brannerite-type UTi2O6: theory against experiment

Volume: calculated: PBEsol 12.12 Å³/atom; SevenNet-l3i5 (machine-learned potential) 12.58 Å³/atom; PBE 12.61 Å³/atom; r²SCAN+rVV10 12.39 Å³/atom; MACE-MPA-0 (machine-learned potential) 12.76 Å³/atom; r²SCAN 12.5 Å³/atom; r²SCAN+U 12.58 Å³/atom | measured: 12.45 Å³/atom (diffraction)
Density: calculated: r²SCAN+rVV10 6.4 g/cm³; r²SCAN 6.34 g/cm³; PBE 6.28 g/cm³; r²SCAN+U 6.3 g/cm³; PBEsol 6.543 g/cm³ | measured: 6.35 g/cm³ (brannerite, single crystal)
Formation energy: calculated: PBEsol -3.195 eV/atom; r²SCAN+U -3.441 eV/atom; PBE -3.106 eV/atom; MACE-MPA-0 (machine-learned potential) -3.282 eV/atom; r²SCAN -3.459 eV/atom; r²SCAN+rVV10 -3.487 eV/atom; SevenNet-l3i5 (machine-learned potential) -3.122 eV/atom | measured: -2978 kJ/mol, or -3.429 eV per atom (formation enthalpy, for the composition U₀.₉₇Ti₂.₀₃O₆, at 298 K, by oxide melt solution calorimetry)